Crystal; Space group; Case; Method; Remark; Result; expt.
tetragonal intermetallic Sc3Zn2Ga; P4/mmm; (110)-oriented surface, 9.3 Å film; vdW-DF3-opt1; -; theoretical bandgap energy 0.00 eV; -
trigonal magnesium vanadium iodide Mg2VI6; P-31m; neutral F in an interstitial position, 27-atom cell, from the pure elements; rVV10; -; formation enthalpy -2.73 eV; -
monoclinic intermetallic MoW3Rh8; Cm; -; BEEF-vdW; doubtful: it includes the strain energy of another functional's geometry; E_f -0.22 eV atom⁻¹; -
trigonal lithium rhodium sulfide LiRhS2; P-3m1; -; DFT (PBEsol); -; volume per atom 15.3 A^3/atom; -
orthorhombic intermetallic Zr3Fe; Cmcm; (100)-oriented surface, 4.9 Å film; HSE06 hybrid DFT; doubtful: it includes the strain energy of another functional's geometry; E_surf 1.28 J m⁻²; -
Ag2AuIn; P3m1; (11-20) surface, 4.5 Å film; DFT (PBEsol); -; work function 4.52 eV; -
r-TiAl2; -; -; r2SCAN meta-GGA; -; E_f -0.48 eV atom⁻¹; -
L10 NiPt; P4/mmm; -; r2SCAN meta-GGA; -; "density of electronic states g(E) within roughly 0.4 eV on either side of the Fermi level 1.027 states/eV per atom; spin polarisation of the electronic states near the Fermi level -60.19 %; largest local spin magnetic moment μ_spin 0.963 Bohr magnetons"; Ni0.5Pt0.5 (alloy, Fm-3m): ordered moment 0.28 μB (for Ni, magnetic diffuse neutron scattering)
Ba3GeO5; P-43m; Al substituting for Ge, 1 in 4; HSE06 hybrid DFT; -; "theoretical occupied-unoccupied gap 0.000 eV; total magnetic moment per cell 1 Bohr magnetons; largest local spin magnetic moment μ_spin 0.216 Bohr magnetons"; -
tetragonal Zn5S4Te; I-4; (100)-oriented surface, 4.3 Å film; HSE06 hybrid DFT; -; theoretical lowest direct band-gap energy E_dir 3.029 eV; -
VO2; I4/m; (100) surface, 15.0 Å film; HSE06 hybrid DFT; doubtful; electron affinity 6.20 eV; -
tetragonal intermetallic Ti2Rh3; I4/mmm; -; PET-OMAD-S (machine-learned potential); -; "C44 65.59 GPa; Poisson's ratio (Voigt–Reuss–Hill average) 0.396"; -
cubic intermetallic V12IrRh3; Fm-3; -; MACE-MPA-0 (machine-learned potential); -; bulk modulus K 205 GPa; -
Li2TlI2Cl; I-42m; -; DFT-LDA; -; effective mass of electrons 0.38 m_0; -
monoclinic yttrium scandium aluminum nitride YSc2Al2N5; C2/m; -; DFT-LDA; doubtful: it includes the strain energy of another functional's geometry; E_f -2.06 eV atom⁻¹; -
SrAgCrSe3; P21/m; Br substituting for Se (next to 3 Ag and 1 Cr), 16.7% Br; r2SCAN meta-GGA; -; "lattice parameter a 8.015 Å; unit-cell edge length b 3.900 Å; unit-cell parameter c 9.697 Å; ⟨d_NN⟩ (dopant site, 4-fold coordination) 3.000 Å; atomic volume change ΔΩ/Ω_0 7.507 %"; -